With HSE06, we obtain for Nb3N (space group #167) a computed bandgap energy of 0.0 eV.
With AM05, we obtain for NiAuAgIn (space group #119) a computed bandgap energy of 0.0 eV.
Calculations on NaSr2InBr6 (space group #146) with HISS yield a computed bandgap energy of 4.4 eV.
With HSE06, we obtain for cadmoselite (CdSe) a computed bandgap energy of 1.5 eV. In experiments on it, the band gap is 1.7 eV (bulk).
Calculations on NaAgAl2S2Te2 (space group C2) with LAK yield a computed bandgap energy of 2.5 eV.
With r2SCAN+D3(BJ), we obtain for V2Se5 (space group #11) a computed bandgap energy of 0.0 eV.
With HSE06, we obtain for Ag2ZnGeS4 (space group Pc) a computed bandgap energy of 2.3 eV. Experimentally, Ag2ZnGeS4 (tetragonal, I-42m) has a band gap of 2.5 eV.
Calculations on In2Al5Sb4As3 (space group R3m) (at 1 GPa) with HSE06 yield a computed bandgap energy of 1.1 eV.
Calculations on YPtSb (space group F-43m) with sX-LDA yield a computed bandgap energy of 0.3 eV. Measurements on YPtSb (F-43m) find a band gap of 0.16 eV (high-temperature resistivity).
With LDA, we obtain for K3NaMoWO8 (space group P3m1) (+1% uniaxial strain along [11-20]) (remark: doubtful: the cells may differ in a second way, such as a distortion that only some of them made, so their differences needn't come from the stated change) a computed bandgap energy of 4.6 eV.
Calculations on HfSnO4 (space group C2/c) (+0.75% biaxial strain in the (100) plane) with DD-r2SCANH yield a computed bandgap energy of 5.7 eV.
Calculations on ordered Cd0.5Zn0.5S0.75Se0.25 (space group #160) with GW (G0W0 from PBE) yield a computed bandgap energy of 2.1 eV.
With optB86b-vdW, we obtain for In5AlP6 (space group #115) a computed bandgap energy of 0.8 eV.
Calculations on Mg4CdZnO6 (space group P-3m1) with r2SCAN yield a computed bandgap energy of 2.8 eV.
With HSE06, we obtain for Na2TeF6 (space group #162) a computed bandgap energy of 5.4 eV.
Calculations on MgRh2Ga (space group Fm-3m) with PBEsol yield a computed bandgap energy of 0.0 eV.